First-principles data

rev-vdW-DF2 predicts that ScKH2F2 (space group R3m, no. 160) has a crystal density of 2.503 g/cm3, a ⟨dNN⟩ of 2.147 Å, an a-axis length of 3.729 Å, a unit-cell edge length c of 20.50 Å and an average distance from the K site to its 3 nearest neighbors of 2.571 Å.
DFT (PBEsol) gives BST50 (space group P4/mmm, no. 123) a crystal density of 5.654 g/cm3, a ⟨dNN⟩ of 2.121 Å, an a-axis length of 3.941 Å, a unit-cell edge length c of 7.878 Å and an average distance from the Sr site to its 12 nearest neighbors of 2.755 Å.
DFT (PBEsol) predicts that the chromium tungsten nitride CrWN2 (space group R-3m, no. 166) (remark: not the ground state) has a crystal density of 11.75 g/cm3, a ⟨dNN⟩ of 2.078 Å, an a-axis length of 2.912 Å, a unit-cell edge length c of 15.23 Å and an average distance from the W site to its 6 nearest neighbors of 2.167 Å.
DFT (PBE) predicts that the lithium tantalum niobium sulfide Li2TaNbS6 (space group R3, no. 146) has a crystal density of 4.092 g/cm3, a ⟨dNN⟩ of 2.371 Å, an a-axis length of 6.314 Å, a unit-cell edge length c of 16.93 Å and an average distance from the S site to its 4 nearest neighbors of 2.532 Å.
DFT (PBE) gives H2HfMoO6 (space group R-3, no. 148) a crystal density of 6.745 g/cm3, a ⟨dNN⟩ of 1.571 Å, an a-axis length of 4.685 Å, a unit-cell edge length c of 14.47 Å and an average distance from the Mo site to its 6 nearest neighbors of 1.933 Å.
DFT (r2SCAN) gives Ti2SiGeO8 (space group Imm2, no. 44) a crystal density of 4.723 g/cm3, a ⟨dNN⟩ of 1.838 Å, an a-axis length of 6.253 Å, a lattice parameter b of 6.294 Å, a unit-cell edge length c of 5.797 Å and an average distance from the Ti site to its 6 nearest neighbors of 1.950 Å.
DFT (PBEsol) predicts that GePtF6 (space group R-3m, no. 166) has a crystal density of 4.789 g/cm3, a ⟨dNN⟩ of 1.995 Å and a unit-cell edge length c of 6.079 Å.
DFT (PBEsol) gives TaWO4 (space group Pmn21) a crystal density of 10.50 g/cm3, a ⟨dNN⟩ of 1.986 Å, an a-axis length of 2.762 Å, a lattice parameter b of 9.913 Å, a unit-cell edge length c of 4.953 Å and an average distance from the W site to its 6 nearest neighbors of 2.020 Å.
DFT (PBE) predicts that IrNi4Si10 (space group Immm) has a crystal density of 5.667 g/cm3, a ⟨dNN⟩ of 2.358 Å, an a-axis length of 3.899 Å, a lattice parameter b of 5.471 Å, a unit-cell edge length c of 19.45 Å and an average distance from the Ir site to its 8 nearest neighbors of 2.456 Å.
DFT (PBE) gives the Au-Ag compound AuAg (space group R-3m, no. 166) (started as CuPt type) a crystal density of 14.20 g/cm3, a ⟨dNN⟩ of 2.921 Å, an a-axis length of 2.921 Å, a unit-cell edge length c of 14.46 Å and a minimum Au–neighbor distance d_min of 2.921 Å.
DFT-LDA gives Ru2AsTe (space group Pmm2) a crystal density of 9.741 g/cm3, a ⟨dNN⟩ of 2.493 Å, an a-axis length of 3.031 Å, a lattice parameter b of 3.610 Å, a unit-cell edge length c of 6.304 Å and an average distance from the Te site to its 6 nearest neighbors of 2.776 Å.
DFT (PBE) gives the calcium zinc fluoride CaZnF4 (space group P4/mmm, no. 123) a crystal density of 4.042 g/cm3, a ⟨dNN⟩ of 2.268 Å, an a-axis length of 3.739 Å, a unit-cell edge length c of 5.332 Å and an average distance from the Zn site to its 8 nearest neighbors of 2.254 Å.
DFT (PBEsol) predicts that the hafnium niobium silicide HfNbSi4 (space group Amm2, no. 38) has a crystal density of 6.955 g/cm3, a ⟨dNN⟩ of 2.534 Å, an a-axis length of 3.617 Å, a lattice parameter b of 3.597 Å, a unit-cell edge length c of 14.08 Å and an average distance from the Nb site to its 10 nearest neighbors of 2.704 Å.
DFT (PBEsol) gives cubic barium stannate (space group Pm-3m, no. 221) (started as P4mm) a crystal density of 7.153 g/cm3, a ⟨dNN⟩ of 2.237 Å, an a-axis length of 4.133 Å and a minimum Sn–neighbor distance d_min of 2.066 Å. Measurements on BaSnO3 (Pm-3m) find a density of 7.238 g/cm³ and a = 4.117 Å (cubic).
DFT (PBE) gives Zr2CN (space group C2/c, no. 15) a crystal density of 6.861 g/cm3, a ⟨dNN⟩ of 2.308 Å, an a-axis length of 11.40 Å, a lattice parameter b of 6.585 Å, a unit-cell edge length c of 5.702 Å and an angle between the a and c axes of the conventional cell of 109.5 °.
DFT (PBEsol) gives the Mo-Co-Ag compound Mo6CoAg (space group Pm-3, no. 200) (+1.6% biaxial strain in the (001) plane) a crystal density of 10.17 g/cm3, a ⟨dNN⟩ of 2.475 Å, a minimum first-shell distance around Co of 2.716 Å, a longest Co–X distance (X = first-shell neighbor) of 2.766 Å and a (001) out-of-plane strain of -0.936 %.
DFT (PBE) predicts that CsCl-type cesium iodide (space group Pm-3m, no. 221) (-2.4% biaxial strain in the (110) plane) has a crystal density of 4.366 g/cm3, a ⟨dNN⟩ of 3.947 Å, a minimum first-shell distance around I of 3.947 Å, a longest I–X distance (X = first-shell neighbor) of 4.063 Å and a (110) out-of-plane strain of 1.844 %. When unstrained CsI (Pm-3m) is measured, the density is 4.51 g/cm³ (298 K, unactivated).
PBE+D3(BJ) predicts that InTeI (space group P21/c) has a crystal density of 5.842 g/cm3, a ⟨dNN⟩ of 2.890 Å, an a-axis length of 7.465 Å, a lattice parameter b of 8.115 Å, a unit-cell edge length c of 7.608 Å and an angle between the a and c axes of the conventional cell of 114.3 °. In the lab, it shows a density of 5.07 g/cm³ (monoclinic, experimental density, not X-ray) and a = 8.076, b = 7.731, c = 8.407 Å (on the paper's own axes).
DFT-LDA predicts that the cadmium magnesium vanadium oxide CdMgV2O7 (space group C2, no. 5) has a crystal density of 4.275 g/cm3, an angle between the a and c axes of the conventional cell of 103.1 ° and an average distance from the Mg site to its 6 nearest neighbors of 2.078 Å.
PBE+D3(BJ) gives Ga6N5P (space group P-6m2) a crystal density of 4.251 g/cm3, a ⟨dNN⟩ of 1.936 Å, an a-axis length of 3.354 Å, a unit-cell edge length c of 20.83 Å and an average distance from the Ga site to its 3 nearest neighbors of 1.936 Å.
DFT (r2SCAN) gives ordered Nb0.5Ta0.5N (space group P-6m2, no. 187) (P-6m2 order with 62% unlike pairs) a crystal density of 11.56 g/cm3, a ⟨dNN⟩ of 2.227 Å, an a-axis length of 5.893 Å and a unit-cell edge length c of 5.767 Å.
DFT (r2SCAN) predicts that In2TeP (space group R-3m, no. 166) has a crystal density of 6.468 g/cm3, a ⟨dNN⟩ of 2.854 Å, an a-axis length of 4.101 Å, a unit-cell edge length c of 20.53 Å and an average distance from the P site to its 6 nearest neighbors of 2.780 Å.
DFT (PBE) predicts that the platinum tungsten oxide PtWO4 (space group P2/c, no. 13) has a crystal density of 10.11 g/cm3, a ⟨dNN⟩ of 1.919 Å, an a-axis length of 4.768 Å, a lattice parameter b of 6.051 Å, a unit-cell edge length c of 5.050 Å and an angle between the a and c axes of the conventional cell of 92.81 °.
DFT (PBEsol) gives Mg2STe (space group P3m1) a crystal density of 3.146 g/cm3, a ⟨dNN⟩ of 2.532 Å, an a-axis length of 4.278 Å, a unit-cell edge length c of 6.936 Å and an average distance from the Mg site to its 4 nearest neighbors of 2.623 Å.